Formula; Symmetry; Functional; Volume [Å³ per atom]; lab value
tetragonal Ca₄As₂Te; I-42d; DFT (r2SCAN); 27; -
monoclinic KCs₅AsI₃; C2/m; DFT (r2SCAN); 53; -
monoclinic Ir₂BiBa₃O₉; C2/c; DFT (r2SCAN); 15; volume = 15.18 Å³/atom (diffraction)
tetragonal MnTi₂Sc; P4/mmm; DFT (r2SCAN); 19; -
tetragonal WCuO₃; P4mm; DFT (r2SCAN); 14; -
triclinic Fe₉(OH)₂₇·5H₂O; P1; r²SCAN+U+rVV10; 8; -
triclinic SnAuF₃; P-1; r²SCAN+rVV10; 16; -
ZrCrAs; Pnma; DFT (r2SCAN); 17; -
monoclinic Al₂CoSi; C2/m; DFT (r2SCAN); 13; -
orthorhombic CoTiGe; Pnma; DFT (r2SCAN); 14; -
orthorhombic Fe₂Mn₂WGe; Amm2; r²SCAN+rVV10; 13; -
hexagonal AuRb; P6₃/mmc; DFT (r2SCAN); 35; AuRb (Pm-3m): volume = 34.41 Å³/atom (293 K, diffraction)